CoPb2TeO6 (space group Fm-3m) by PBE (remark: not the ground state) -> mean density of states in a window of roughly ±0.2 eV centred on EF 0.655 states/eV per atom, spin polarization near the Fermi level -99.40 %, largest on-site spin moment 2.531 Bohr magnetons; vs observed: CoPb2TeO6 (monoclinic ordered double perovskite, P21/c): ordered moment 2.43 μB (for Co, 5 K, neutron powder diffraction)
ScNbSn₄ (space group I422), ε_biax = +1.5% in the (110) plane by PBEsol -> mean density of states in a window of roughly ±0.2 eV centred on EF 0.766 states/eV per atom, energy relative to the unstrained structure 4.441 meV per atom, ⟨σ∥⟩ (tension positive) 2.076 GPa
HfZrN₂ (space group P4/mmm) by BLYP -> mean density of states in a window of roughly ±0.2 eV centred on EF 0.334 states/eV per atom, mean Fermi velocity ⟨vF⟩ 9.553 10⁵ m/s
Ti₄CoAlN₂ (space group P6̄m2), at a pressure of 4.5 GPa by r²SCAN -> mean density of states in a window of roughly ±0.2 eV centred on EF 0.709 states/eV per atom
MgCuO₂ (space group P3m1) by r²SCAN -> mean density of states in a window of roughly ±0.2 eV centred on EF 0.432 states/eV per atom, spin polarization near the Fermi level -84.65 %, largest on-site spin moment 0.624 Bohr magnetons
Re₂N₃F₃ (space group C2), uniaxial strain ε = +1.5% along [001] by PBEsol (remark: doubtful) -> mean density of states in a window of roughly ±0.2 eV centred on EF 0.126 states/eV per atom
TaZrSe₃Te (space group P3m1) by LDA -> mean density of states in a window of roughly ±0.2 eV centred on EF 0.589 states/eV per atom
FeCo₂NiB₂ (space group Cm), ε_biax = +2% in the (010) plane by LDA (remark: doubtful: the average over energy may be far from the value at the Fermi level itself, and can even change the other way) -> mean density of states in a window of roughly ±0.2 eV centred on EF 1.175 states/eV per atom